DFT results

Ca$_3$BN$_2$Br$_3$ (R32), +3% biaxial strain in the (0001) plane, other dimensions held by PBEsol -> conduction-band effective mass 0.38 m_e
BiAsSe$_2$Te, atomically thin sheet by PBE -> in-plane ⟨Y$_{2D}$⟩ 56.69 N/m
L10 FePt (P4/mmm) by optB88-vdW -> frequency of the lowest Γ-point optical mode (negative values denote imaginary frequencies) 153.2 1/cm
ordered WSe$_{1.5}$Te$_{0.5}$ (Imm2), -1.5% biaxial strain in the (010) plane by PBE+D3(BJ) (remark: doubtful) -> conduction-band effective mass 0.40 m_e
NiVO3F (P21/m) by PBE+U -> a-axis length 4.719 Å, b-axis length 5.801 Å, lattice constant c 4.721 Å, conventional unit cell angle β 91.00 °
body-centered cubic Nb by revPBE -> second-order elastic constant C$_{44}$ 16.84 GPa, Hill-averaged Poisson ratio 0.422, longitudinal sound speed in the polycrystalline material 4.879 km/s, shear sound speed (polycrystalline) 1.796 km/s, elastic Debye temperature θ$_D$ 230.6 K; vs measured: C44 = 28.73 GPa (bcc, single crystal, 300 K, adiabatic), Poisson's ratio = 0.38, longitudinal speed of sound = 5068 m/s (293 K), transverse speed of sound = 2.1 km/s (polycrystal, 293 K), Debye temperature = 276 K (calorimetric, low-temperature limit)
γ-Zn$_3$P$_2$O$_8$, +3% shear strain between [001] and [010] by PBEsol -> ⟨d$_{NN}$⟩ 1.648 Å, shortest bond length from P to its first coordination sphere 1.543 Å, first-shell P bond distance (max.) 1.574 Å
MgZn$_2$O$_3$ (I$\bar{4}$m2) by HSE06@PBE -> calculated band gap E$_g$ 3.24 eV; vs measured: MgZn2O3 (alloy, P63mc): band gap = 3.99 eV (film, optical transmission)
CuPt-ordered In2PAs (R3m), -0.5% uniaxial strain along [0001] by GFN1-xTB (tight binding) -> frequency of the lowest Γ-point optical mode (negative values denote imaginary frequencies) 27.79 1/cm
SnWO$_5$ (I4mm), at 4 GPa by PBEsol -> a-axis length 5.266 Å, lattice constant c 9.030 Å, crystallographic density D$_x$ 5.074 g/cm³, ⟨d$_{NN}$⟩ 1.839 Å, shortest bond length from Sn to its first coordination sphere 1.959 Å, first-shell Sn bond distance (max.) 1.975 Å
ordered Hf$_{0.5}$Zr$_{0.5}$Zn$_3$ (I4mm) by PET-OMat-S (machine-learned potential) -> Voigt–Reuss–Hill shear modulus 44.30 GPa, VRH Young's modulus 114.7 GPa, second-order elastic constant C$_{11}$ 153.3 GPa, second-order elastic constant C$_{12}$ 48.91 GPa, second-order elastic constant C$_{13}$ 79.96 GPa, second-order elastic constant C$_{33}$ 113.5 GPa
CoNiO$_4$ (R$\bar{3}$m), -4.5% uniaxial strain along [11-20] by PBE+D3(BJ) -> cell volume per atom 9.9 A^3/atom
La$_4$Y$_2$O$_9$ (C2/m), at 5 GPa by MACE-MPA-0 (machine-learned potential) -> cell volume per atom 15.0 A^3/atom
Y$_2$InN$_3$ (P$\bar{3}$m1), at 10 GPa by WC -> calculated band gap E$_g$ 1.22 eV
HfCr (P$\bar{6}$m2) by PBEsol -> net magnetic moment μ 1.04 μB per atom
WCu (R$\bar{3}$m), -0.75% biaxial strain in the (0001) plane by PBEsol -> perpendicular strain ε$_⊥$ along the (0001) normal 0.398 %